{"compound": "KAuF6", "space_group": "R-3m", "method": "DFT (r2SCAN)", "formation energy [eV/atom]": -1.7}
{"compound": "YAuSe2", "space_group": "R-3m", "method": "DFT (r2SCAN)", "V/N [Å^3/atom]": 30}
{"compound": "GaAl3P3Sb", "space_group": "Pmm2", "method": "PET-OMAD-S (machine-learned potential)", "Hill shear modulus [GPa]": 35.84, "Young's modulus (Voigt–Reuss–Hill average) [GPa]": 92.26, "Poisson's ratio (Voigt–Reuss–Hill average)": 0.287, "estimated Vickers hardness (empirical correlation) [GPa]": 5.412, "longitudinal sound velocity vl (polycrystalline) [km/s]": 5.938, "isotropic aggregate VS [km/s]": 3.245}
{"compound": "CuInSe2", "space_group": "P-4m2", "system": "+1.5% biaxial strain in the (001) plane", "method": "DFT (PBEsol)", "elastic strain energy [meV atom⁻¹]": 1.932, "mean biaxial stress (tension positive) [GPa]": 0.904}
{"compound": "CdPtSn2O6", "space_group": "Cmmm", "method": "hybrid DFT (HSE06)", "remark": "doubtful", "computed Eg [eV]": 0.2}
{"compound": "MgZn2N2", "space_group": "P-3m1", "system": "+1% biaxial strain in the (0001) plane", "method": "sX-LDA", "computed smallest valence-to-conduction band gap at the same k-point [eV]": 1.232}
{"compound": "W2Nb2S4Te3Se", "space_group": "Pm", "method": "r2SCAN+rVV10", "electronic DOS in a window of about ±0.4 eV centered on the Fermi energy [states/eV per atom]": 0.394, "maximum zone-centre phonon frequency ω_max of the modelled cell [cm-1]": 384.7}
{"compound": "Sn3Ge8Pb", "space_group": "P3m1", "method": "rev-vdW-DF2", "minimum optical phonon frequency ω_min at the Γ point (imaginary modes negative) [cm-1]": 23.26}
{"compound": "SrCa2I6", "space_group": "P-6", "method": "DFT (r2SCAN)", "V/N [Å^3/atom]": 36}
{"compound": "KNaLiVTe4", "space_group": "I-4", "method": "SevenNet-l3i5 (machine-learned potential)", "V/N [Å^3/atom]": 33}
{"compound": "TiWGe4", "space_group": "F222", "method": "PET-OMAD-S (machine-learned potential)", "formation energy [eV/atom]": -0.3}
{"compound": "In4GaP4Sb", "space_group": "Imm2", "system": "under an applied pressure of 3 GPa", "method": "DFT (r2SCAN)", "minimum optical phonon frequency ω_min at the Γ point (imaginary modes negative) [cm-1]": 33.04}
{"compound": "ZrAuAl", "space_group": "F-43m", "method": "hybrid DFT (HSE06)", "computed smallest valence-to-conduction band gap at the same k-point [eV]": 0.899}
{"compound": "ZrSnTe4", "space_group": "P2/m", "method": "rVV10", "remark": "without LO-TO splitting", "highest-frequency Γ mode without LO–TO splitting [cm-1]": 184}
{"compound": "HgS", "space_group": "R3m", "method": "DFT (r2SCAN)", "V/N [Å^3/atom]": 26, "experiment": "HgS (F-43m): volume 25.05 Å³/atom (diffraction)"}
{"compound": "Cr4Ru", "space_group": "I4/m", "system": "(001)-plane biaxial strain: -2%", "method": "DFT (r2SCAN)", "(001) out-of-plane strain [%]": 1.642}